compound, method, spin magnetic moment of Mn [μ_B], spin magnetic moment of Ni [μ_B], measured
half-Heusler MnNiSb, PBE0, 4.14, 0.04, "ordered moment 3.85 μB (half-Heusler, for Mn, spin moment only, XMCD sum rules), ordered moment 0.19 μB (for Ni, at 15 K, by polarised neutron scattering)"